DFT results

In the lab, Cs2SnI6 (Fm-3m) shows a volume of 43.67 Å³/atom (293 K, diffraction). Within LDA, Cs₂SnI₆ double perovskite is found to have a volume of 40.1 Å³/atom.

rhombohedral Co₂CuAl₂ (R-3m, No. 166) (-2.4% biaxial strain in the (0001) plane) was studied in PBEsol, where its net magnetic moment equals 0.40 μB/atom.

rhombohedral Gd₂Fe₁₇B₃ (R-3m, No. 166) was studied in PBE+U, where its largest spin moment on one atom equals 7.060 μB.

rhombohedral Hg₂SeTe (R3m, No. 160) was studied in optB88-vdW (remark: without LO-TO splitting), where its highest zone-center phonon frequency equals 150 cm-1.

orthorhombic RhCo₃ (Cmmm, No. 65) was studied in revPBE, where its net magnetic moment equals 1.47 μB/atom.

tetragonal La₂CuS₄ (I4/mmm, No. 139) was studied in PBE, where its density of states within about 0.2 eV of the Fermi level equals 0.187 states/eV per atom.

Measurements on HfB2 (P6/mmm) find a volume of 9.90 Å³/atom (diffraction). Within r2SCAN, hexagonal HfB₂ is found to have a volume of 9.9 Å³/atom.

Ir3Ge7-type Mo₃Sb₇ (at 4 GPa) was studied in AM05 (remark: doubtful), where its density of states within about 0.4 eV of the Fermi level equals 0.715 states/eV per atom.

A freestanding sheet of Bi₂STe₂ was studied in HSE03 (remark: doubtful), where its ionization energy equals 6.49 eV.

Within PBE+D3, rhombohedral InGaSe₂ (R3m, No. 160) is found to have a shear modulus (Hill average) of 15.58 GPa, a Young's modulus (Hill average) of 39.48 GPa, an elastic constant C11 of 72.89 GPa, an elastic constant C12 of 21.40 GPa and an elastic constant C13 of 12.08 GPa.

tetragonal CdZnTe₂ (P-4m2, No. 115) (-3% biaxial strain in the (001) plane) was studied in revTPSS, where its mean electron effective mass equals 0.09 m_e.

Within revPBE, a sheet of HfSnSeS3 is found to have an electron affinity of 6.05 eV.

rhombohedral KNbO₃ (R3m, No. 160) (+0.5% uniaxial strain along [11-20]) was studied in RPBE (remark: doubtful), where its hole mass (harmonic mean over directions) equals 1.685 m_e.

When As (R-3m) is measured, the bulk modulus is 41.2 GPa (single crystal, single-crystal X-ray diffraction in helium at room temperature). As (C2/m) was studied in PBE+D3, where its bulk modulus equals 81 GPa.

Within PBE, Hf4SO7 (P1) (-2% uniaxial strain along [010]) (remark: doubtful) is found to have a hole mass (harmonic mean over directions) of 1.892 m_e.

hexagonal KGaSnO₄ (P6₃, No. 173) was studied in PBEsol (remark: without LO-TO splitting), where its highest zone-center phonon frequency equals 885 cm-1.

MoCrB4 (P6/mmm) (+2.25% uniaxial strain along [1-100], other dimensions held) was studied in PBE, where its mean distance to the nearest neighbour equals 1.957 Å, its shortest distance from Cr to its first shell of neighbours equals 2.302 Å and its longest distance from Cr to its first shell of neighbours equals 2.327 Å.

Al2AsP (P-4m2) (+3% uniaxial strain along [001]) was studied in PET-OMAD-S (machine-learned potential), where its energy relative to the unstrained cell equals 4.478 meV/atom and its uniaxial stress, positive in tension equals 2.282 GPa.

Within MACE-MPA-0 (machine-learned potential), monoclinic Zn₆MoWN₈ (Pm, No. 6) is found to have a volume of 12.6 Å³/atom.

Within LDA, a sheet of GeS (+2.4% uniaxial strain in its plane, at right angles to a shortest lattice vector, other dimensions held) is found to have a lowest optical phonon at the zone centre (negative if imaginary) of 81.06 cm⁻¹.

InMo3 (Fm-3m) was studied in PET-MAD-S 1.6 (machine-learned potential), where its lowest optical phonon at the zone centre (negative if imaginary) equals 131.9 cm⁻¹.

Within r2SCAN+D3(BJ)-ATM, tetragonal CdZnSe₂ (P-4m2, No. 115) is found to have a shear modulus (Hill average) of 20.82 GPa, a Young's modulus (Hill average) of 55.97 GPa, an elastic constant C11 of 93.47 GPa, an elastic constant C12 of 32.55 GPa and an elastic constant C13 of 51.86 GPa.

A freestanding sheet of Zr₄S₅Se₃ was studied in PBE, where its ionization energy equals 5.83 eV.

MnPSe3 (C2/m) (on the lattice of MnPS3) was studied in rev-vdW-DF2, where its mean distance to the nearest neighbour equals 2.277 Å and its mean distance from the Se site to its first shell of neighbours equals 2.196 Å.